Computed values

Pt8In2Sb (space group P4/mmm); PET-OMAD-S (machine-learned potential); bulk elastic modulus: 194 GPa
Zn₅S₃Te₂ (space group #160); LDA; bulk elastic modulus: 69 GPa
chalcopyrite ZnSnAs₂ (space group #122); GGA-PBEsol; bulk elastic modulus: 61 GPa
Fe (space group #139); GGA-PBE; bulk elastic modulus: 192 GPa [measured: Fe (bcc, Im-3m): bulk modulus = 173 GPa]
BAlSb₂ (space group #115); GGA-PBE; bulk elastic modulus: 66 GPa
nitratine (NaNO₃) (space group #167); GGA-PBEsol; bulk elastic modulus: 29 GPa [measured: bulk modulus = 25.8 GPa (nitratine, single crystal, diamond-anvil single-crystal XRD)]
hcp Sr; rev-vdW-DF2; bulk elastic modulus: 12 GPa [measured: Sr (Fm-3m): bulk modulus = 11.61 GPa]
antifluorite K₂O; GGA-PBEsol; bulk elastic modulus: 31 GPa
cubic BaSi2 (space group P4132); r²SCAN; bulk elastic modulus: 57 GPa [measured: BaSi2 (Pnma): bulk modulus = 27.94 GPa (powder, high-pressure X-ray diffraction)]
Ca₆As₂Cl₃Br₃ (space group #99); PET-OMAD-S (machine-learned potential); bulk elastic modulus: 39 GPa
In8N7As (space group Fmm2); PET-OMat-S (machine-learned potential); bulk elastic modulus: 104 GPa
In₅GaPAs₅ (space group #8); MACE-MPA-0 (machine-learned potential); bulk elastic modulus: 55 GPa